formula & space group & system & functional & remark & result & measured \\
\hline
Si2GeN4 & Imma & - & HSE06 & - & computed E_gap 3.2 eV & - \\
cesium potassium tin chloride (CsKSnCl6) & F-43m & - & PET-MAD-S 1.6 (machine-learned potential) & - & bulk elastic modulus 13 GPa & - \\
Sn2Ge5Si & P3m1 & In(Sn) center (next to 1 Ge and 3 Si), x_In = 12.5% & r2SCAN & - & lattice parameter a 4.142 Å; c-axis lattice parameter 13.67 Å; average distance from the impurity site to the 4 nearest atoms 2.570 Å; volumetric strain based on volume per atom -0.125 % & - \\
(100)-oriented SnGeO4 surface & Pmn21 & 6.1 Å thick layer & PBEsol & - & computed minimum direct band gap 1.326 eV & - \\
(100)-oriented Si3CGe2 surface & I-4m2 & 5.4 Å thick layer & PBEsol & - & average nearest-neighbor distance 2.162 Å; film thickness t from the outermost nuclear positions 4.700 Å; shortest interatomic contact 1.871 Å & - \\
SnF2 & P41212 & - & PET-MAD-S 1.6 (machine-learned potential) & - & average volume per atom 18 Å^3/atom & SnF2 (P212121): volume 18.11 Å³/atom (diffraction) \\
yttrium scandium indium nitride (YSc2InN4) & I4/mmm & (100) facet, 4.6 Å thick layer & RPBE & doubtful: it includes the strain energy of another functional's geometry & surface energy per unit area 0.7 J m-2 & - \\
Si7Ge & Cm & Ge(Si)^{×} center (site 7 of 7), supercell size: 32 atoms, chemical potential limit: Si-rich & PET-MAD-S 1.6 (machine-learned potential) & - & formation energy E_f -0.1 eV & - \\
lithium tantalum niobium sulfide (Li2TaNbS6) & R3 & Nb(Li)^{×} center (site 2 of 2), 30-atom simulation cell & LDA & doubtful & total magnetic moment per cell 0.494 μB; largest local magnetic moment (spin contribution) 0.193 μB & - \\
strontium gold silicide (SrAuSi3) & I4mm & - & revPBE & - & electronic density of states near the Fermi level (within about 0.4 eV) 0.284 states/eV per atom & - \\
InGaS2 & R3m & sheet, 2 layers & HSE06@PBE & - & computed E_gap 2.3 eV & - \\
HfPtS4 & P2/m & sheet, 2 layers & HSE06@PBE & doubtful: the cells may differ in a second way, such as a distortion that only some of them made, so their differences needn't come from the stated change & ionisation energy 6.6 eV & - \\